Simulation summary

Task: estimate the RS-DDH result for FrMnBr$_{3}$ (space group P6$_{3}$/mmc, No. 194) (remark: not the ground state).
Answer: computed widest gap near the Fermi level 4.820 eV, computed gap between filled and empty levels 4.820 eV and largest spin moment on one atom 4.657 μB

Q: What does r²SCAN+rVV10 give for a substitutional Si impurity at the O site (next to 1 Zr) in K2NiF4-type Ba$_{2}$ZrO$_{4}$ (on 1 of 20 sublattice sites)?
A: The computed widest gap near the Fermi level is 1.333 eV and the computed gap between filled and empty levels is 0.000 eV.

Q: What does DD-PBE0 give for a substitutional Re impurity at the vanadium site in alpha-trizinc divanadate (on 1 of 4 sublattice sites) (remark: doubtful)?
A: The computed widest gap near the Fermi level is 2.380 eV.
In experiments on undoped Zn3V2O8 (Cmce), the band gap is 2.96 eV (powder, UV-vis absorption edge with integrating sphere).

Q: What does HSE06 give for Na$_{2}$Li$_{2}$IrO$_{4}$ (space group C2/m, No. 12)?
A: The computed widest gap near the Fermi level is 1.897 eV and the largest spin moment on one atom is 0.650 μB.

Task: estimate the r²SCAN result for a substitutional Zn impurity at the Al site in In$_{4}$AlP$_{4}$As (space group I$\bar{4}$m2, No. 119) (on 1 of 5 sublattice sites).
Answer: computed widest gap near the Fermi level 1.176 eV and computed gap between filled and empty levels 0.000 eV

Q: What does r²SCAN give for a substitutional Cl impurity at the O site (next to 1 Ga and 1 Ta) in Ba$_{4}$GaTaO$_{8}$ (space group Cmmm, No. 65) (on 1 of 24 sublattice sites)?
A: The computed widest gap near the Fermi level is 3.637 eV and the computed gap between filled and empty levels is 0.000 eV.

Q: What does HSE06 give for hafnon (hafnium(IV) silicate)?
A: The computed widest gap near the Fermi level is 7.231 eV and the computed gap between filled and empty levels is 7.231 eV.
Experiment gives HfSiO4 (amorphous) a band gap of 6.0 eV.

Q: What does SCAN give for a neutral Al antisite on the Mg site in MgAl$_{2}$GeN$_{4}$ (space group I$\bar{4}$2m, No. 121) (40 atoms per supercell)?
A: The computed widest gap near the Fermi level is 3.809 eV and the computed gap between filled and empty levels is 0.000 eV.

Q: What does HSE06 give for the neutral In vacancy (site 2 of 3) in ScCu$_{4}$In$_{3}$O$_{8}$ (space group P2/m, No. 10) (32 atoms per supercell)?
A: The computed widest gap near the Fermi level is 0.748 eV, the computed gap between filled and empty levels is 0.000 eV, the net spin moment of the cell is 3 μB and the largest spin moment on one atom is 0.360 μB.

Task: estimate the LDA result for a substitutional Ga impurity at the Sn site in Cs$_{2}$ZnSnTe$_{4}$ (space group I$\bar{4}$2m, No. 121) (on 1 of 4 sublattice sites).
Answer: computed widest gap near the Fermi level 0.783 eV and computed gap between filled and empty levels 0.000 eV

Task: estimate the rVV10 result for a substitutional Se impurity at the S site in InSbS (space group C2/m, No. 12) (on 1 of 12 sublattice sites).
Answer: computed widest gap near the Fermi level 0.634 eV and computed gap between filled and empty levels 0.634 eV

Task: estimate the MS0 result for a substitutional Mo impurity at the Nb site in NbSe$_{2}$Cl$_{2}$ (space group P$\bar{1}$, No. 2) (on 1 of 6 sublattice sites).
Answer: computed widest gap near the Fermi level 1.319 eV and computed gap between filled and empty levels 1.319 eV

Task: estimate the HSE06 result for the neutral Ga vacancy (site 1 of 3) in Ga$_{3}$Al$_{2}$N$_{2}$P$_{3}$ (space group Cm, No. 8) (30 atoms per supercell).
Answer: computed widest gap near the Fermi level 0.524 eV, computed gap between filled and empty levels 0.524 eV, net spin moment of the cell 1 μB and largest spin moment on one atom 0.405 μB

Task: estimate the HSEsol result for a substitutional Al impurity at the Ga site in β-copper(I) gallium oxide (x_Al = 25%) (remark: doubtful: the cells may differ in a second way, such as a distortion that only some of them made, so their differences needn't come from the stated change).
Answer: computed widest gap near the Fermi level 1.181 eV and computed gap between filled and empty levels 1.181 eV
When undoped CuGaO2 (Pna21) is measured, the band gap is 1.47 eV (powder, diffuse reflectance absorption edge).

Q: What does DD-r²SCANH give for a substitutional As impurity at the O site (site 2 of 2) in kotoite-type Mn$_{3}$B$_{2}$O$_{6}$ (on 1 of 24 sublattice sites) (remark: not the ground state; doubtful)?
A: The computed widest gap near the Fermi level is 2.144 eV.

Task: estimate the r²SCAN result for As substituting for Te in Mg2Cd2S3Te (space group R3m) (1 in 4) (remark: doubtful: the moment doesn't fit the electron count, so bands are partly filled on this k-mesh).
Answer: computed widest gap near the Fermi level 0.627 eV and computed gap between filled and empty levels 0.000 eV